{"compound": "Na3SeO4F", "space_group": "P-43m", "method": "SevenNet-0 (machine-learned potential)", "remark": "without LO-TO splitting", "maximum zone-center phonon frequency (no LO-TO splitting) [cm^-1]": 822}
{"compound": "K2PtS2", "space_group": "Cmc2_1", "system": "pressurized to 4 GPa", "method": "GGA-PBEsol", "lowest Γ-point phonon frequency excluding acoustic modes (imaginary reported as negative) [cm^-1]": 24.90, "relative permittivity εr (electronic contribution, averaged over directions)": 5.613, "zero-frequency electronic refractive index (directional average)": 2.369}
{"compound": "ordered W0.4Mo0.6C", "space_group": "P-6m2", "method": "r²SCAN", "DOS within ~0.2 eV of EF [states/eV per atom]": 0.178}
{"compound": "Pb5ZnS5Te", "space_group": "Cm", "method": "MS1", "remark": "doubtful: it includes the strain energy of another functional's geometry", "E_form [eV/atom]": -0.4}
{"compound": "Cu3NbS3Se", "space_group": "R3m", "method": "TASK", "harmonic average of the effective mass of holes over crystal directions [m_0]": 0.794}
{"compound": "Ti2CoAl3", "space_group": "R-3m", "system": "same cell size and shape as Ti2AgAl3", "method": "HSE", "DOS within ~0.2 eV of EF [states/eV per atom]": 0.578}
{"compound": "Sc2Ti2O7", "space_group": "C2/m", "method": "AM05", "volume [Å3/atom]": 13}
{"compound": "AgCu2AsTe4", "space_group": "I-42m", "method": "GGA-PBEsol", "volume [Å3/atom]": 27}
{"compound": "Nb3Se2Te4", "space_group": "P3m1", "system": "at 1 GPa", "method": "BEEF-vdW", "volume [Å3/atom]": 26}
{"compound": "ordered ZnS0.2Se0.4Te0.4", "space_group": "R3m", "method": "r²SCAN", "harmonic average of the effective mass of holes over crystal directions [m_0]": 0.275}
{"compound": "ordered Ga0.25Al0.75P0.75As0.25", "space_group": "Pm", "method": "GGA-PBEsol", "volume [Å3/atom]": 21}
{"compound": "Ta5Ni2", "space_group": "I4/mmm", "method": "HISS", "volume [Å3/atom]": 16}
{"compound": "rhombohedral BaTiO3", "space_group": "R3m", "method": "GGA-PBEsol", "lowest Γ-point phonon frequency excluding acoustic modes (imaginary reported as negative) [cm^-1]": 163.4, "average lattice thermal conductivity at 300 K [W/(m K)]": 6.123, "lattice thermal conductivity perpendicular to the c axis at 300 K [W/(m K)]": 6.181, "lattice contribution to the c-axis thermal conductivity at 300 K [W/(m K)]": 6.008, "isotropic average of the lattice thermal conductivity tensor at 300 K in the absence of isotopic disorder [W/(m K)]": 6.147, "experiment": "BaTiO3 (P4mm): thermal conductivity = 3 W/(m K) (ceramic), thermal conductivity = 3.9 W/(m K) (single crystal, in the basal plane, 295 K, frequency-domain thermoreflectance), thermal conductivity = 2.6 W/(m K) (single crystal, along c, 295 K, frequency-domain thermoreflectance)"}
{"compound": "Cd2Pb2SeTe3", "space_group": "R3m", "method": "LDA", "volume [Å3/atom]": 37}
{"compound": "Ta2Nb2Mo3Pt", "space_group": "Pmmm", "method": "LDA", "DOS within ~0.4 eV of EF [states/eV per atom]": 0.700}
{"compound": "ZnN", "space_group": "F-43m", "system": "same cell size and shape as CoN", "method": "r²SCAN", "remark": "without LO-TO splitting", "maximum zone-center phonon frequency (no LO-TO splitting) [cm^-1]": 621}
{"compound": "NaAg2TlCl6", "space_group": "R3", "method": "PET-OMat-S (machine-learned potential)", "remark": "without LO-TO splitting", "maximum zone-center phonon frequency (no LO-TO splitting) [cm^-1]": 219}
{"compound": "ZnPb3Te4", "space_group": "P-43m", "method": "TM", "volume [Å3/atom]": 41}
{"compound": "ZrPdSi", "space_group": "P-6m2", "method": "r²SCAN", "volume [Å3/atom]": 17}
{"compound": "ordered MnFeHf0.5Zr0.5Si2", "space_group": "C222", "method": "AM05", "DOS within ~0.4 eV of EF [states/eV per atom]": 0.692, "spin polarization P close to the Fermi level [%]": -27.98, "maximum spin magnetic moment on a single atom [Bohr magnetons]": 2.265}
{"compound": "Ta3Pd2Zn", "space_group": "P4mm", "system": "same cell size and shape as Zr3Pd2Zn", "method": "r2SCAN+D3(BJ)", "calculated E_gap [eV]": 0.0}
{"compound": "Sr2MnHgO2Se2", "space_group": "Cm", "method": "HSEsol", "calculated E_gap [eV]": 1.9}
{"compound": "YPdCu4", "space_group": "R3m", "method": "r²SCAN", "E_form [eV/atom]": -0.3}
{"compound": "MgSiAs2", "space_group": "Cm", "method": "GGA-PBEsol", "compression modulus [GPa]": 60}